Calculated properties

We ran PET-MAD-S 1.6 (machine-learned potential) on ScInN2 (P4/mmm) (-0.5% uniaxial strain along [110]) (remark: without LO-TO splitting) and found that its highest optical phonon frequency at Γ is 516 cm⁻¹.

When In2CS (P3m1) is calculated with PET-OMAD-S (machine-learned potential) (remark: without LO-TO splitting), the highest optical phonon frequency at Γ is 523 cm⁻¹.

We ran r2SCAN+rVV10 on 1T-HfS2 (P-3m1) (remark: without LO-TO splitting) and found that its highest optical phonon frequency at Γ is 335 cm⁻¹. In the lab, HfS2 (P-3m1) shows a highest zone-centre phonon of 337.4 cm⁻¹ (1T, single crystal, 300 K, Raman scattering).

We ran PBE+D3(BJ) on ordered InSe0.5S0.5 (P-6m2) (remark: without LO-TO splitting) and found that its highest optical phonon frequency at Γ is 275 cm⁻¹.

When La2ScAlO6 (R-3) is calculated with LDA (remark: without LO-TO splitting), the highest optical phonon frequency at Γ is 743 cm⁻¹.

We ran PBEsol on CsCl-type ScAl (remark: without LO-TO splitting) and found that its highest optical phonon frequency at Γ is 290 cm⁻¹.

We ran PBE+D3(BJ) on PbSiAs2 (R3m) (+1.5% (0001) biaxial strain) (remark: without LO-TO splitting) and found that its highest optical phonon frequency at Γ is 427 cm⁻¹.

When YCd (Pm-3m) is calculated with PBEsol (remark: without LO-TO splitting), the highest optical phonon frequency at Γ is 129 cm⁻¹.

We ran SevenNet-l3i5 (machine-learned potential) on CoAu2InBi (P3m1) (remark: without LO-TO splitting) and found that its highest optical phonon frequency at Γ is 197 cm⁻¹.

We ran GFN1-xTB (tight binding) on columbite TiO2 (uniaxial strain ε = -1% along [001]) (remark: without LO-TO splitting) and found that its highest optical phonon frequency at Γ is 708 cm⁻¹. In the lab, unstrained TiO2 (P42/mnm) shows a highest zone-centre phonon of 828 cm⁻¹ (300 K, polarised Raman).

When ordered Sn0.5Si0.5O2 (C2) is calculated with MACE-MPA-0 (machine-learned potential) (remark: without LO-TO splitting), the highest optical phonon frequency at Γ is 1107 cm⁻¹.

When InAlAsSb (Pmm2) (+0.75% (100) biaxial strain) is calculated with SevenNet-0+D3(BJ) (machine-learned potential) (remark: without LO-TO splitting), the highest optical phonon frequency at Γ is 311 cm⁻¹.

When Ga2AlAs3 (P3m1) (-1.5% (0001) biaxial strain) is calculated with PET-OMAD-S+D3(BJ) (machine-learned potential) (remark: without LO-TO splitting), the highest optical phonon frequency at Γ is 376 cm⁻¹.

We ran SevenNet-l3i5 (machine-learned potential) on ScBi2FeO6 (R3) (remark: without LO-TO splitting) and found that its highest optical phonon frequency at Γ is 613 cm⁻¹.

When an atomically thin sheet of BiSbSe3 (-2% in-plane biaxial strain) is calculated with PET-MAD-S 1.6 (machine-learned potential) (remark: without LO-TO splitting), the highest optical phonon frequency at Γ is 210 cm⁻¹.

We ran r2SCAN on monoclinic HfO2 (remark: without LO-TO splitting) and found that its highest optical phonon frequency at Γ is 770 cm⁻¹. In experiments on it, the highest zone-centre phonon is 773 cm⁻¹ (Raman scattering).

When TaSi5C6 (P3m1) is calculated with PBE (remark: without LO-TO splitting), the highest optical phonon frequency at Γ is 867 cm⁻¹.

We ran PBEsol on wurtzite MgTe (remark: without LO-TO splitting) and found that its highest optical phonon frequency at Γ is 261 cm⁻¹.

We ran PBE on Ba2AlTaO6 (Fm-3m) (remark: without LO-TO splitting) and found that its highest optical phonon frequency at Γ is 743 cm⁻¹.

When ordered AlAs0.75P0.25 (P-43m) is calculated with r2SCAN+D3(BJ) (remark: without LO-TO splitting), the highest optical phonon frequency at Γ is 408 cm⁻¹.

When stishovite (SiO2) (P4_2/mnm) (pressure: 5 GPa) is calculated with PBEsol (remark: without LO-TO splitting), the highest optical phonon frequency at Γ is 947 cm⁻¹. As measured, SiO2 (P42/mnm) at ambient pressure has a highest zone-centre phonon of 966.2 cm⁻¹ (Raman).

When InGaPAs (P3m1) (-2.4% (0001) biaxial strain) is calculated with LDA (remark: without LO-TO splitting), the highest optical phonon frequency at Γ is 336 cm⁻¹.

When Mg2GeZnS4 (P4mm) is calculated with PET-OMAD-S (machine-learned potential) (remark: without LO-TO splitting), the highest optical phonon frequency at Γ is 285 cm⁻¹.

We ran GFN1-xTB (tight binding) on CSi3 (R-3m) (remark: without LO-TO splitting) and found that its highest optical phonon frequency at Γ is 637 cm⁻¹.

We ran PBEsol+D3 on ordered Sn0.5Si0.5C (R3m) (+2.4% (0001) biaxial strain) (remark: without LO-TO splitting) and found that its highest optical phonon frequency at Γ is 804 cm⁻¹.

When EuSrTi2O6 (P4/mmm) is calculated with MACE-MPA-0 (machine-learned potential) (remark: without LO-TO splitting), the highest optical phonon frequency at Γ is 657 cm⁻¹.

When B2 TiRu is calculated with PBE (remark: without LO-TO splitting), the highest optical phonon frequency at Γ is 217 cm⁻¹.

When 1T-Sc2CCl2 (P-3m1) is calculated with rVV10 (remark: without LO-TO splitting), the highest optical phonon frequency at Γ is 578 cm⁻¹.

When CaBi2O6 (P42/mnm) is calculated with MACE-MPA-0 (machine-learned potential) (remark: without LO-TO splitting), the highest optical phonon frequency at Γ is 612 cm⁻¹.

When BaReH9 (P6_3/mmc) is calculated with PBE (remark: without LO-TO splitting), the highest optical phonon frequency at Γ is 2077 cm⁻¹. As measured, it has a highest zone-centre phonon of 1991 cm⁻¹ (powder, Raman spectroscopy).

We ran PBE on AlAu (R-3m) (remark: without LO-TO splitting) and found that its highest optical phonon frequency at Γ is 229 cm⁻¹.

We ran PBEsol on ordered W0.5Mo0.5 (Cmmm) (+2.4% biaxial (100) strain at constant perpendicular cell length) (remark: without LO-TO splitting) and found that its highest optical phonon frequency at Γ is 218 cm⁻¹.